Computed values

Crystal & Space group & System & measured & Functional & Remark & Result \\
\hline
Hf4GaGeC2 & No. 187 & - & - & PBEsol & - & calculated energy band gap 0.00 eV \\
lead(IV) chloride & No. 121 & - & PbCl4 (C2/c): volume 30.40 Å³/atom (150 K, diffraction) & r2SCAN+D3(BJ) & - & volume per atom 30.8 Å³ per atom \\
GaAl5P5As & No. 8 & +1% biaxial strain in the (001) plane & - & WC & - & calculated energy band gap 1.35 eV \\
LaPtI & No. 164 & +0.75% biaxial strain in the (0001) plane & - & r2SCAN+D3(BJ) & without LO-TO splitting & ω_max(Γ) 167 cm-1 \\
TiTa2Ge2Si4 & C222 & - & - & PBEsol & - & compression modulus 173 GPa \\
TaPt2 & Immm & - & - & r2SCAN & - & DOS within ~0.2 eV of E_F 0.498 states/eV per atom; ⟨v_F⟩ 6.328 10⁵ m/s \\
WTiGe2 & No. 187 & - & - & PBEsol & without LO-TO splitting & ω_max(Γ) 318 cm-1 \\
MgZr3N & Pmmm & -3.6% biaxial strain in the (100) plane & - & r2SCAN & - & unit cell dimension a 3.392 Å; b-axis lattice constant 4.267 Å; lattice parameter c 6.257 Å; density 5.721 g cm⁻³; ⟨d_NN⟩ 2.383 Å; min. Zr–1NN distance 2.133 Å \\
Ca3Se2Te & P-3m1 & - & - & r2SCAN & without LO-TO splitting & ω_max(Γ) 248 cm-1 \\
Ti2Bi & No. 139 & +3% biaxial strain in the (100) plane, other dimensions held & - & AM05 & - & DOS within ~0.2 eV of E_F 1.296 states/eV per atom \\
scheelite lutetium orthovanadate & - & - & LuVO4 (I41/amd): volume 12.80 Å³/atom (298 K, diffraction) & rev-vdW-DF2 & - & volume per atom 11.4 Å³ per atom \\
RbPbSbCl6 & No. 149 & at 1 GPa & - & BLYP & - & ⟨ε_∞⟩ 3.385; polarization-averaged long-wavelength refractive index 1.840; birefringence Δn (n_e − n_o) -0.168 \\
MgNiP & P4/nmm & - & - & optB86b-vdW & - & DOS within ~0.2 eV of E_F 0.531 states/eV per atom \\
AlB & No. 160 & - & - & MS-PBEl & - & DOS within ~0.2 eV of E_F 0.193 states/eV per atom; ⟨v_F⟩ 11.94 10⁵ m/s \\
2H-vanadium diselenide & No. 194 & - & - & LDA & - & DOS within ~0.2 eV of E_F 0.822 states/eV per atom; spin polarisation in the vicinity of the Fermi level -16.78 %; maximum atom-resolved spin moment 0.431 Bohr magnetons \\
SrMgZn2F8 & No. 65 & +2.4% biaxial strain in the (001) plane & - & GLLB-SC & - & calculated energy band gap 8.79 eV \\